DFT results

Compound	Symmetry	System	Method	Remark	Result	measured
KAu2P3	C2/c	-	r2SCAN+rVV10	-	formation energy from the elements -0.34 eV atom⁻¹	-
BaErCuS₃	Cmcm	-	r2SCAN	4f moments left out	magnetic moment per atom 0.00 μB per atom	-
LaBiS₃	Pnma	-	HSE06+D3	-	calculated Eg^dir 2.37 eV; ρ 6.14 g cm⁻³; formation energy with respect to competing phases 38 meV atom⁻¹	-
MgSiF6	Fm-3m	-	G0W0 with the Bethe-Salpeter equation (from r2SCAN)	-	calculated Eg^opt (G0W0+BSE) 11.37 eV; G0W0-BSE energy of the first direct exciton 11.37 eV; calculated Eb of the optical-gap exciton 1.96 eV	-
LaBi2Te2F2	R-3m	-	r2SCAN+rVV10	-	formation energy from the elements -2.05 eV atom⁻¹	-
ZrMnAl	Imma	-	r2SCAN	-	ρ 5.51 g cm⁻³; E_coh per atom 4.59 eV atom⁻¹; total DOS at the Fermi energy 0.68 per eV per atom	-
BaLa₂CoS₅	I4/mcm	-	PBE	-	atomic volume 24.0 Å3/atom	volume 23.61 Å³/atom (diffraction)
MnV₂O₅	Cmcm	-	r2SCAN+U	-	energetic preference for ferromagnetism over the lowest-lying alternative ordering -12 meV per magnetic atom	-
AgIO4	I41/a	-	r2SCAN+rVV10	-	magnetic moment per atom 0.00 μB per atom	-
MgRuO4	I41md	-	r2SCAN	the magnetic order is undecided	magnetic moment per atom 0.33 μB per atom	-
RbEuCl₃	Pnma	-	HSE06	-	calculated Eg^dir 3.28 eV	-
RbKIn₂Se₄	P4/mcc	-	r2SCAN+rVV10	-	energy released on O₂ uptake 3.69 eV per molecule; relative mass taken up as O₂ in the first step 7.2 %	-
RbLaHf₂O₆	Pmc2₁	-	HSE06	-	calculated Eg^dir 5.40 eV	-
CsKI₂Cl₂	I4mm	-	r2SCAN+rVV10	-	formation energy from the elements -1.50 eV atom⁻¹	-
ZnMnS₂	I-42d	-	PBE	-	ρ 3.74 g cm⁻³; formation energy with respect to competing phases 10 meV atom⁻¹; E_coh per atom 3.49 eV atom⁻¹	-
OsSbAs	P2₁/c	-	r2SCAN	-	magnetic moment per atom 0.00 μB per atom	-
Cu₂PdCl₄	P1	non-spin-polarized	HSEsol	-	atomic volume 20.7 Å3/atom	-
AgIn₃As₂S₂	P-4m2	-	r2SCAN	-	magnetic moment per atom 0.00 μB per atom	-
CaNi2Ge	R-3m	-	r2SCAN	-	formation energy from the elements -0.42 eV atom⁻¹	-
indium monobismuthide (InBi)	P4/nmm	-	PBE	-	calculated band gap 0.00 eV	-
Li₅CuFeCl₈	Immm	-	r2SCAN+U	-	largest atom-resolved magnetic moment 3.60 Bohr magnetons; μ0M 0.00 T; energetic preference for ferromagnetism over the lowest-lying alternative ordering -11 meV per magnetic atom	-
MoCo₃B₂	P6/mmm	-	r2SCAN	-	rigidity modulus 176 GPa; Young's modulus E 444 GPa	-
caesium lead chloride (CsPbCl₃)	Imma	-	HSE06	-	calculated band gap 3.00 eV	-
BiZnF₆	R-3	-	PBEsol	-	atomic volume 17.0 Å3/atom	-